Simulation summary

Task: estimate the HSE06 result for Cd$_{2}$SnS$_{2}$Se [P3m1, #156].
Answer: calculated smallest direct gap 1.357 eV

Q: What does PBEsol give for the (11-20) face of LaTlSeTe [R3m, #160] (4.5 Å thin film)?
A: The calculated smallest direct gap is 2.108 eV.

Experiment gives bulk ZrO2 (monoclinic, P21/c) a smallest direct gap of 5.3 eV (electron energy loss spectroscopy).
Task: estimate the r2SCAN+D3(BJ)-ATM result for the (110) face of monoclinic ZrO$_{2}$ [P2$_{1}$/c, #14] (7.3 Å thin film).
Answer: calculated smallest direct gap 4.302 eV

Task: estimate the HSE06 result for the (100) face of ordered In$_{0.2}$Al$_{0.8}$P$_{0.4}$As$_{0.6}$ [Imm2, #44] (6.0 Å thin film).
Answer: calculated smallest direct gap 1.189 eV

Q: What does HSE06 give for the (010) face of CaWO$_{4}$ [P2/c, #13] (11.5 Å thin film)?
A: The calculated smallest direct gap is 5.377 eV.

Q: What does HSE12+SOC give for the (110) face of BaSiF$_{6}$ [Fm-3m, #225] (6.0 Å thin film)?
A: The calculated smallest direct gap is 8.063 eV.

Task: estimate the PBEsol result for ordered CdS$_{0.2}$Te$_{0.8}$ [Imm2, #44].
Answer: calculated smallest direct gap 0.464 eV

Task: estimate the PBEsol result for the (010) face of GaAlSSe$_{2}$ [Cc, #9] (23.0 Å thin film).
Answer: calculated smallest direct gap 1.998 eV

Task: estimate the r2SCAN+SOC result for the (11-20) face of BaHfAs$_{2}$ [R-3m, #166] (8.0 Å thin film).
Answer: calculated smallest direct gap 0.541 eV

Task: estimate the LDA result for an atomically thin sheet of TeSe$_{2}$ [C2, #5] (layer count 1).
Answer: calculated smallest direct gap 1.892 eV

Q: What does HSE06 give for the (100) surface of BeAg2SnTe4 [I-42m] (12.1 Å film)?
A: The calculated smallest direct gap is 1.196 eV.

Task: estimate the r2SCAN result for the (010) face of ordered BaSe$_{0.5}$Te$_{0.5}$ [Pmmn, #59] (13.5 Å thin film).
Answer: calculated smallest direct gap 2.037 eV

Task: estimate the r2SCAN result for Cu2GeO3 [Cc].
Answer: calculated smallest direct gap 0.469 eV

Task: estimate the HISS+SOC result for the (110) face of Bi$_{2}$OSF$_{2}$ [Pmc2$_{1}$, #26] (3.4 Å thin film).
Answer: calculated smallest direct gap 2.808 eV

Q: What does HISS give for the (010) surface of Ca6SeTe5 [C2/m] (19.8 Å film)?
A: The calculated smallest direct gap is 2.460 eV.

Task: estimate the sX-LDA result for an atomically thin sheet of LiScI$_{4}$ [C2/m, #12] (2L).
Answer: calculated smallest direct gap 2.352 eV

Q: What does HSE03 give for the (001) face of BaCdO$_{2}$ [Pnma, #62] (6.0 Å thin film)?
A: The calculated smallest direct gap is 2.813 eV.

Task: estimate the r2SCAN result for In$_{2}$GaP$_{2}$Sb [I-4m2, #119].
Answer: calculated smallest direct gap 0.409 eV

Task: estimate the PBEsol+D3(BJ) result for the (11-20) face of ordered In$_{0.5}$Al$_{0.5}$P$_{0.5}$Sb$_{0.5}$ [P3m1, #156] (10.6 Å thin film).
Answer: calculated smallest direct gap 1.074 eV

Task: estimate the HSE06 result for the (100) face of Fr$_{2}$PtH$_{2}$ [I4/mmm, #139] (8.8 Å thin film).
Answer: calculated smallest direct gap 1.548 eV

Task: estimate the HSE06 result for the (100) surface of CsCaBr3 [Cmcm] (8.6 Å film).
Answer: calculated smallest direct gap 4.545 eV

Q: What does HISS give for the (010) face of Ba$_{2}$CN$_{2}$I$_{2}$ [C2/m, #12] (4.7 Å thin film)?
A: The calculated smallest direct gap is 4.695 eV.

Task: estimate the N12 result for the (010) face of Ca$_{2}$SiS$_{4}$ [Fddd, #70] (11.9 Å thin film).
Answer: calculated smallest direct gap 2.719 eV

Q: What does PBEsol+D3(BJ) give for the (100) face of Ba$_{2}$CdAsBi [Cmc2$_{1}$, #36] (7.1 Å thin film) (remark: doubtful: the gap is so narrow that the bands may be crossed or inverted)?
A: The calculated smallest direct gap is 0.172 eV.

Q: What does EV93 give for Pb$_{5}$CdS$_{6}$ [C2/m, #12]?
A: The calculated smallest direct gap is 1.408 eV.

Q: What does sX-LDA give for Th2NSbO [I-4m2]?
A: The calculated smallest direct gap is 0.718 eV.

Q: What does HSE12 give for the (100) surface of Cu2InAlSe4 [I-42m] (5.7 Å film)?
A: The calculated smallest direct gap is 2.034 eV.

Task: estimate the HISS result for the (010) face of YWO$_{4}$ [C2/c, #15] (10.9 Å thin film) (remark: doubtful).
Answer: calculated smallest direct gap 0.605 eV

Q: What does PBEsol give for the (110) face of KO [Cmce, #64] (4.8 Å thin film)?
A: The calculated smallest direct gap is 1.289 eV.

Task: estimate the PBEsol result for the (110) face of NaAuC$_{2}$ [P4/mmm, #123] (13.1 Å thin film).
Answer: calculated smallest direct gap 1.222 eV

Q: What does HSE06 give for the (100) surface of Al6PAs5 [C2] (17.9 Å film)?
A: The calculated smallest direct gap is 1.621 eV.

Q: What does HSE06 give for a sheet of TlCuSe [P4/nmm] (1 layer)?
A: The calculated smallest direct gap is 1.614 eV.